DFT results

| compound | symmetry | observed | functional | heat of formation [eV atom⁻¹] |
|---|---|---|---|---|
| CuTa(BO3)2 | P-1 | - | hybrid DFT (HSE06) | -2.30 |
| HfMn2 | R-3m | HfMn2 (P63/mmc): formation enthalpy = -60.9 kJ/mol (powder, high-temperature direct synthesis calorimetry) | DFT (r2SCAN) | -0.15 |
| AgCuF4 | P21/c | - | r2SCANh | -1.63 |
| SrCu3O4 | P4/mmm | - | r2SCAN+rVV10 | -1.35 |
| Hf4Ge2Te3 | P63/mmc | - | r2SCAN+rVV10 | -0.82 |
| V3O2N | P4/mmm | - | DFT-PBE | -1.56 |
| WC-type molybdenum mononitride | - | MoN (phase not stated): formation enthalpy = -17 kcal/mol | DFT (r2SCAN) | -0.41 |
| Ta2Nb5C3Te8 | P-3m1 | - | DFT-PBE | -0.48 |
| wurtz-stannite Li2CdSnS4 | - | - | DFT (r2SCAN) | -1.01 |
| NaCrF3 | Cc | - | DFT (r2SCAN) | -2.80 |
| TaI5 | P-1 | TaI5 (phase not stated): formation enthalpy = -79.7 kcal/mol (298 K) | rev-vdW-DF2 | -0.43 |
| SnBiAsTe | R-3m | - | r2SCAN+rVV10 | -0.13 |
| CeCuGa | P-62m | - | DFT-PBE | -0.38 |
| CsAgBr2 | Cmcm | - | optB86b-vdW | -1.11 |
| Tm2LuScO6 | R3 | - | DFT (r2SCAN) | -3.88 |
| UMn4Al8 | I4/mmm | - | DFT (r2SCAN) | -0.31 |